Simulation summary

Cu3Na3OTe2 (P31m, #157) | HSE06 hybrid DFT | calculated smallest direct gap: 1.32 eV
PbSO4 (I4_1/a, #88) | HSE06 hybrid DFT | calculated smallest direct gap: 5.52 eV
RePbO4I (P3m1, #156) | r2SCAN+rVV10 | calculated smallest direct gap: 2.69 eV
Rb2TiNF3 (Imm2) | HSE06 hybrid DFT | calculated smallest direct gap: 3.86 eV
Mg2CaP2 (P-3m1, #164) | HSE06 hybrid DFT | calculated smallest direct gap: 3.20 eV
LaBeO4B (P3, #143) | HSE06 hybrid DFT | calculated smallest direct gap: 5.13 eV
V2PbO6 (P-3, #147) | r2SCAN meta-GGA | calculated smallest direct gap: 2.46 eV [lab value: V2PbO6 (Pnma): band gap 2.6 eV]
Ge2SeSF4 (Imm2) | HSE06 hybrid DFT | calculated smallest direct gap: 1.03 eV
Au2BrCl (Pmma, #51) | HSE06 hybrid DFT | calculated smallest direct gap: 2.69 eV
PbCaTeO6 (P312, #149) | HSE06 hybrid DFT | calculated smallest direct gap: 3.67 eV | crystal density: 6.19 g cm⁻³ | energy above the lowest-energy combination of other phases: 6 meV/atom
Li2Ge3ON4 (Pca2_1, #29) | HSE06 hybrid DFT | calculated smallest direct gap: 4.45 eV
BaSc2Te4 (Pnma) | HSE06 hybrid DFT | calculated smallest direct gap: 1.05 eV
AgNO3 (P2_1/m, #11) | HSE06 hybrid DFT | calculated smallest direct gap: 4.17 eV
AgPS3 (C2/m, #12) | HSE06 hybrid DFT | calculated smallest direct gap: 2.64 eV
Na3SeO3F (R3m, #160) | HSE06 hybrid DFT | calculated smallest direct gap: 5.55 eV
Be2LiH3I2 (P321, #150) | HSE06 hybrid DFT | calculated smallest direct gap: 4.70 eV